Mg3Zn2CdTe6(10-10) slab (P31m), 20.1 Å thin film; WC; electron affinity (EA) 3.9 eV
B2 MgLu (Pm-3m), neutral Mg vacancy, 32-atom cell; r2SCAN; DOS within ~0.4 eV of EF 0.889 states/eV per atom
ScIn2AlO6 (R3); PBEsol (remark: doubtful); hole effective mass (harmonic mean over directions) 2.436 m₀
SnGeO4 (Cmmm), point defect Sb_Ge, substitution level 1/4; r²SCAN+rVV10; ΔE_sub 1.8 eV
TiSiO4 (Cmmm), (010) surface, 12.5 Å film; MACE-MPA-0+D3(BJ) (machine-learned potential); specific surface energy 1.1 J m⁻²
anatase TiO2(110) slab, 6.7 Å thin film; PBEsol; specific surface energy 1.4 J m⁻²; vs observed: TiO2 (anatase, I41/amd): mean surface energy 0.74 J/m² (anhydrous surface)
NiAs-type ScTe (P6_3/mmc); PBEsol; calculated band gap 0.0 eV
HfZrAl6 (Cmcm); LAK (remark: doubtful); DOS within ~0.4 eV of EF 0.225 states/eV per atom
2H-AgAlO2(11-20) slab, 5.8 Å thin film; PBEsol; ⟨dNN⟩ 1.869 angstrom; height difference between the highest and lowest nuclei in the film 4.480 angstrom; min. internuclear distance 1.768 angstrom
zinc blende InN, point defect V_N^0, 32-site supercell, μ_N at the N-rich limit; vdW-DF-cx (remark: doubtful: it includes the strain energy of another functional's geometry); E_f 1.7 eV
SnPb2CGe2 (C2); LDA; DOS within ~0.4 eV of EF 0.251 states/eV per atom
ScInAlN3(11-20) slab (P3m1), 9.4 Å thin film; PBE; ionization energy 4.5 eV
Ga3Al2PSb3As (Cm); PBE; calculated band gap 0.2 eV
Hf2Si2SeS (P4mm), point defect Te_S, substitution level 1/4; rev-vdW-DF2 (remark: doubtful: it includes the strain energy of another functional's geometry); ΔE_sub 2.7 eV
HfMoN2 (P-6m2), (11-20) surface, 8.9 Å film; PBEsol; specific surface energy 1.7 J m⁻²
Cs2SnI6 (Fm-3m); PBE; volume 49 Å^3/atom; vs observed: volume 43.67 Å³/atom (293 K, diffraction)